compound & symmetry & system & theory & remark & highest Γ-point phonon frequency [cm⁻¹] & expt. \\
\hline
hexagonal ZnSe & - & under 0.5 GPa pressure & PBEsol & without LO-TO splitting & 217 & ZnSe (zinc blende, F-43m) at ambient pressure: highest zone-centre phonon = 205 cm⁻¹ (powder, 300 K, Raman scattering) \\
B2 ScRu & Pm-3m, No. 221 & - & PET-MAD-S 1.6 (machine-learned potential) & without LO-TO splitting & 207 & - \\
wurtzite MgS & P6$_{3}$mc, No. 186 & - & PBEsol & without LO-TO splitting & 339 & MgS (Fm-3m): highest zone-centre phonon = 240 cm⁻¹ (infrared spectroscopy) \\
Na2AuSn & F-43m & - & PET-OMAD-S (machine-learned potential) & without LO-TO splitting & 205 & - \\